Calculated properties

compound & symmetry & system & method & remark & result & measured \\
\hline
delta′-dititanium nitride & - & - & PBEsol & - & electron-phonon resistivity at 300 K 31.5 μΩ-cm & - \\
CaPb & P4/mmm & - & r2SCAN & doubtful: it includes the strain energy of another functional's geometry & mixing enthalpy (reference states: Ca and Pb, both in space group Fm$\bar{3}$m) -665.9 meV per atom & - \\
Zn2STe & P-4m2 & - & HSEsol & - & theoretical band gap 1.80 eV & ZnS0.5Te0.5 (alloy): band gap = 2.36 eV \\
L21 TiNi$_{2}$Sn & - & at 4 GPa & PET-OMAD-S (machine-learned potential) & - & VRH shear modulus G 43.60 GPa; Hill Young's modulus E$_{H}$ 120.9 GPa; c$_{11}$ 200.0 GPa; c$_{12}$ 166.9 GPa; c$_{44}$ 81.40 GPa; polycrystalline Poisson's ratio ν (Hill average) 0.387 & - \\
Ni$_{3}$CdN & Pm$\bar{3}$m & +3% biaxial strain in the (001) plane, other dimensions held & PBEsol & - & mean NN distance 2.087 angstrom; smallest first-neighbour distance of nitrogen 1.899 angstrom; longest N bond length in the first coordination shell 1.955 angstrom & - \\
Hf2Ge & I4/mcm & - & PBEsol & - & average volume per atom 18.7 Å3/atom & - \\
La4PSe3 & Pm-3m & - & PET-OMAD-S (machine-learned potential) & - & E$_{f}$ -1.81 eV per atom & - \\
B1 sodium iodide & - & - & PET-OMAD-S (machine-learned potential) & - & average volume per atom 32.9 Å3/atom & volume = 33.90 Å³/atom (diffraction) \\